1. (0001)-oriented Ti4In3 surface (space group #176), 11.8 Å thick film: DFT-r2SCAN mean distance to the nearest neighbour 2.842 Å, distance between the film's outermost nuclei 9.923 Å, shortest distance between two atoms 2.788 Å
2. Zr8Ge2C3N3 (space group #164), C_N⁰ (site 2 of 2), supercell size: 48 atoms: DFT-PBEsol density of states within about 0.4 eV of the Fermi level 0.279 states/eV per atom
3. weberite-type Ag2Te2O7, vanadium-on-Te substitution (site 2 of 2), substituted fraction x = 1/8: DFT (LDA) (remark: doubtful: it includes the strain energy of another functional's geometry) substitution energy -4.83 eV
4. Bi2SSe2 (space group #160), two-dimensional (2D) nanosheet, 3 ML: TASK (remark: doubtful) electron affinity 5.46 eV
5. (010)-oriented ordered In0.5Ga0.5BAs2 surface (space group #1), 7.4 Å thick film: BEEF-vdW ionization potential 5.23 eV
6. CoPt2Ni4 (space group C2/m), (110) surface, 10.0 Å film: DFT-HSE06 density of states within about 0.2 eV of the Fermi level 0.206 states/eV per atom, spin polarisation near the Fermi level -7.42 %, largest spin moment on one atom 2.374 μB
7. TaNbCAs (space group #164), Si_As, substituted fraction x = 1/8: HISS density of states within about 0.4 eV of the Fermi level 0.242 states/eV per atom
8. (100)-oriented Sr2InAs2 surface (space group #36), 8.6 Å thick film: DFT-r2SCAN electron affinity 3.19 eV
9. Co5Pt2 (space group #12): EAM (force field) shear modulus (Hill average) 54.35 GPa, Young's modulus (Hill average) 149.5 GPa, Poisson's ratio (Hill average) 0.376, longitudinal speed of sound in a polycrystal 4.490 km/s, transverse speed of sound in a polycrystal 2.004 km/s, elastic Debye temperature 294.0 K
10. orthorhombic Cu3AsS4, Te_S (site 2 of 3), substituted fraction x = 1/16: DFT-PBEsol substitution energy 0.97 eV
11. (10-11)-oriented Pd6AuIn8 surface (space group #148), 12.5 Å thick film: DFT-PBEsol surface energy 1.14 J/m²
12. Hf6NbC7 (space group #166), V_C⁰ (site 4 of 4), supercell size: 42 atoms: DFT-HSE06 density of states within about 0.4 eV of the Fermi level 0.167 states/eV per atom
13. In3Te4 (space group #166), Au_In (site 2 of 2), substituted fraction x = 1/12: rev-vdW-DF2 (remark: doubtful) density of states within about 0.4 eV of the Fermi level 0.343 states/eV per atom
14. (10-10)-oriented TiCu3 surface (space group #194), 9.2 Å thick film: EAM (force field) surface energy 1.70 J/m²
15. CdTe (cadmium(II) telluride), Si_Te, 25% Si doping: DFT-HSE06 computed widest gap near the Fermi level 1.404 eV, computed gap between filled and empty levels 0.000 eV [experiment: undoped CdTe (sphalerite, F-43m): band gap = 1.5 eV (at Γ)]
16. Sc3HfO (space group #8): DFT-r2SCAN mean distance from Hf to its nearest neighbour 2.666 Å
17. Al5P2AsSb2 (space group Imm2), (100) surface, 6.1 Å film: DFT-r2SCAN surface energy 0.82 J/m²
18. LaSc3Zn4 (space group P4/mmm), Ta substituting for Sc (site 2 of 3), 1 in 12: MS-B86bl density of states within about 0.4 eV of the Fermi level 0.848 states/eV per atom
19. Mn2Ge (space group I4/mmm), (001) surface, 6.1 Å film: v2-sregTM net magnetic moment 1.10 μB per atom
20. (010)-oriented SrGaBi surface (space group #62), 9.7 Å thick film: HISS+SOC computed smallest direct gap 0.293 eV
21. RbPO3 (rubidium polyphosphate) (space group #14): r2SCAN+D3(BJ)-ATM volume 16.3 Å³ per atom [experiment: volume = 16.50 Å³/atom (diffraction)]
22. delta-Al3Ni2 (space group P-3m1), Mg substituting for Ni, 1 in 12: DFT-HSE06 density of states within about 0.4 eV of the Fermi level 0.207 states/eV per atom
23. (110)-oriented HfTiCu surface (space group #123), 8.6 Å thick film: HISS (remark: doubtful: it includes the strain energy of another functional's geometry) surface energy 2.12 J/m²
24. CuInS2 (copper indium disulfide), (010) thin film, film thickness ~8 Å, plane indexed on the ordered lattice, Se replacing the outermost S atoms: DFT-HSE06 ionization potential 5.88 eV
25. (100)-oriented Y2CuSe surface (space group #63), 15.4 Å thick film: PET-OMAD-S (machine-learned potential) surface energy 1.11 J/m²
26. HfPt2Se3Te3 (space group #8), S_Te (site 3 of 3), substituted fraction x = 1/12: r2SCAN+D3(BJ) lattice constant a 19.14 Å, lattice constant b 3.835 Å, lattice constant c 6.165 Å, mean distance from the doped site to its 3 nearest neighbours 2.414 Å, change in volume per atom -1.021 %
27. Ni3C (trinickel carbide) (space group #167): HISS density of states within about 0.4 eV of the Fermi level 0.329 states/eV per atom
28. (100)-oriented LaAuZn2Ge surface (space group #107), 8.5 Å thick film: DFT-HSE06 density of states within about 0.2 eV of the Fermi level 0.361 states/eV per atom
29. (10-10)-oriented Cs3F2Cl surface (space group #164), 7.6 Å thick film: DFT-HSE06 computed band gap 5.62 eV
30. (10-10)-oriented Zr3Ti3SiAs2 surface (space group #189), 6.0 Å thick film: DFT (LDA) work function 3.79 eV
31. Ba2Sr4TiO8 (space group I4/mmm): DFT-PBEsol formation energy -2.84 eV per atom
32. Cs2LiYI6 (space group #225): DFT-r2SCAN lattice constant a 12.02 Å